DFT (PBE) predicts that MgSc2C2 (P-6m2) (-1% biaxial strain in the (0001) plane) (remark: doubtful: the gap is so narrow that the bands may be crossed or inverted) has a calculated band gap E_g of 0.02 eV.

HSE06@PBE gives Al8P3As5 (Cm) (Cm order with 33% unlike pairs) a calculated band gap E_g of 2.05 eV.

DFT (PBEsol) predicts that K2TaSbO6 (Fm-3m) (at 9 GPa) has a calculated band gap E_g of 3.12 eV.

GW (G0W0@PBE) predicts that beta-CuCNS (P63mc) has a calculated band gap E_g of 3.15 eV. Experiment gives it a band gap of 3.6 eV.

HSE06@PBE gives CdZn3Se3Te (Cm) (-3.6% uniaxial strain along [010], other dimensions held) a calculated band gap E_g of 1.09 eV.

r2SCAN meta-GGA gives AgGaO2 (R-3m) (on the lattice of AgInO2) a calculated band gap E_g of 0.44 eV. When unstrained AgGaO2 (β, cristobalite type) is measured, the band gap is 2.18 eV.

HSE06 hybrid DFT predicts that Ga3P2As (I-4m2) has a calculated band gap E_g of 2.00 eV.

GW (G0W0@LDA) gives cuprite (Cu2O) a calculated band gap E_g of 1.38 eV. In experiments on Cu2O (Pn-3m), the band gap is 2.0 eV (0 K).

DFT (PBEsol) predicts that γ-TiH (P42/mmc) (+3% biaxial strain in the (001) plane, other dimensions held) has a calculated band gap E_g of 0.00 eV.

rev-vdW-DF2 gives CrMnP2S6 (C2) (+0.5% biaxial strain in the (001) plane) a calculated band gap E_g of 0.00 eV.

DFT (PBE) predicts that GeWO5 (I4mm) (on the lattice of SnWO5) has a calculated band gap E_g of 0.35 eV.

HSE06 hybrid DFT predicts that In3AlSb2As2 (C2) (+1.6% biaxial strain in the (100) plane, other dimensions held) has a calculated band gap E_g of 0.35 eV.

HSEsol predicts that W3MoTe8 (P-6m2) has a calculated band gap E_g of 1.17 eV.

r2SCAN+rVV10 gives WSe3 (P4/ncc) (-1% biaxial strain in the (001) plane) a calculated band gap E_g of 0.55 eV.

PW91 gives Mg3S2Se (P-3m1) (-2% biaxial strain in the (11-20) plane) a calculated band gap E_g of 1.99 eV.

r2SCAN meta-GGA predicts that SnCP2H5I3 (Amm2) has a calculated band gap E_g of 1.32 eV.

PBE0 predicts that RbO3Cl (R3m) (+1.6% uniaxial strain along [1-100]) has a calculated band gap E_g of 7.75 eV.

GW (G0W0@PBE) gives InGa3Se2S2 (P3m1) a calculated band gap E_g of 1.85 eV.

PBEsol0 gives Al4P2AsSb (Pmm2) (+2% uniaxial strain along [010]) a calculated band gap E_g of 1.78 eV.

HSE06@PBE predicts that BNO4 (P3121) has a calculated band gap E_g of 7.94 eV.

r2SCAN meta-GGA predicts that La3Si2N3O4 (I-4m2) has a calculated band gap E_g of 1.44 eV.

AM05 gives InGaN2 (R3m) (-3.6% biaxial strain in the (0001) plane) a calculated band gap E_g of 0.00 eV. Experimentally, In0.5Ga0.5N (alloy, wurtzite, P63mc) has a band gap of 1.75 eV (film, 295 K, optical absorption).

WC gives V2InC (P63/mmc) a calculated band gap E_g of 0.00 eV.

PBE0@PBE gives Rb2SrPbBr6 (P21/c) (-3.6% uniaxial strain along [100]) a calculated band gap E_g of 3.99 eV.